Mo1 N4 Sr1 Zn2 [Ama2, #40] by DFT (r2SCAN) => volume 14.2 Å³/atom
C3 Ta1 W2 Zr2(0 0 1) surface [I4/mmm, #139] by DFT (r2SCAN) => surface energy 2.10 J/m2
Ag1 B1 I4 [I-4, #82] by r²SCANh => calculated band gap 3.78 eV
rhombohedral BiAlO3 [R3c] by optB86b-vdW => volume 11.1 Å³/atom
Al3 Ni1 Ti2 [P63/mmc, #194] by DFT (r2SCAN) => net moment 0.42 μB/atom
Co2PtCu2 [Pmma] by DFT (r2SCAN) => energy of formation -0.07 eV/atom
Ho2In3 [P4/m], (310) surface by DFT (r2SCAN) => surface energy 0.95 J/m2
Co3 Pt1 [Pmmn, #59] by r²SCAN+DMFT at 600 K with a fixed double counting => magnetic ions' share of the states at the poorer edge of the gap by DMFT, taken as 0 if there is no gap or a wide band sets it 0.00 %
Cu1 Ga1 O3 [Immm, #71] by DFT (r2SCAN) => volume 10.7 Å³/atom
Be18 Co2 Sc1 Si4 Ti1 [I4/mcm, #140] by DFT-PBEsol => density 3.24 g/cm³, energy above competing phases 59 meV/atom, states at Fermi level 0.22 per eV per atom
As4 Ba2 Mo1 Sn1 [Pnma, #62] by DFT (r2SCAN) => volume 32.3 Å³/atom
TiGeRuO6 [Cmm2] by DFT (r2SCAN) => net moment 0.00 μB/atom
ScCrSi [P4/nmm], double counting: fixed, bands: pbesol, kelvin: 600 by PBEsol+DMFT at 600 K with a fixed double counting, paramagnetic => paramagnet's gap by DMFT 0.0 eV, lasting local moment by DMFT 2.55 μB, instantaneous local moment by DMFT 3.1 μB
Fe4 In2 Na1 O12 Sb1 [P21/c, #14] by r²SCAN+U => volume 11.7 Å³/atom
Cr2 Si1 [Immm, #71] by DFT (r2SCAN) => volume 12.0 Å³/atom
Co7 Ni1 Pt2 [P4/mmm, #123] by DFT (r2SCAN) => bulk modulus 210 GPa
BaGe2NbN5 [P21/c] by DFT (r2SCAN) => density 5.46 g/cm³, energy above competing phases 2 meV/atom, cohesive energy 5.17 eV/atom
Ca2 P2 Zn1 [Cmc21, #36] by DFT (r2SCAN) => energy to give off solid Zn 0.67 eV per Zn atom, mass that the first step gives off as Zn 31.5 %
Hf3 P4 [P4/nmm, #129] by r²SCAN+rVV10 => net moment 0.00 μB/atom
Zr3O [Cmmm], (100) surface by DFT (r2SCAN) => work function 3.77 eV
Cu4 O4 Sn1 [P42/nmc, #137] by r²SCAN+rVV10 => density 4.57 g/cm³, energy above competing phases 373 meV/atom, cohesive energy 4.12 eV/atom
LiNi2O4 [Fd-3m] by DFT (r2SCAN) => calculated band gap 0.00 eV
Ge2 Mo1 O7 [P21, #4] by r²SCAN+rVV10 => energy of formation -1.81 eV/atom
Ni3Mo2N4 [R-3m] by DFT (r2SCAN) => density 8.11 g/cm³, energy above competing phases 54 meV/atom, cohesive energy 5.17 eV/atom, states at Fermi level 0.04 per eV per atom
Co12Rh3Pt [Imm2] by revTPSS => density 10.95 g/cm³, states at Fermi level 0.85 per eV per atom
Cl2 O2 W1 [Pmc21, #26] by r²SCAN+U+rVV10 => volume 20.6 Å³/atom
VO2 [P21/c] by r²SCAN+U => volume 11.0 Å³/atom; vs experiment: volume = 9.79 Å³/atom (diffraction)
MgIrAs2Se6 [P21/m] by r²SCAN+rVV10 => energy of formation -0.45 eV/atom
In1 K2 O4 Tl1 [R-3m, #166] by DFT (r2SCAN) => volume 15.1 Å³/atom
Al1 Na1 Te2 [C2/m, #12] by DFT (r2SCAN) => calculated band gap 2.42 eV
C1 Sn2 [Cmcm, #63] by DFT (r2SCAN) => volume 23.9 Å³/atom
Fe6 Mo1 Ti2 [P63/mmc, #194], double counting: fixed, bands: pbesol, kelvin: 600 by PBEsol+DMFT at 600 K with a fixed double counting, paramagnetic => paramagnet's gap by DMFT 0.0 eV, mass enhancement by DMFT 2.02, electronic heat capacity coefficient γ by DMFT, per formula unit 83.8 mJ/(mol K²), paramagnet's largest lasting local moment along one axis by DMFT 0.87 μB, largest instantaneous local moment along one axis by DMFT 2.00 μB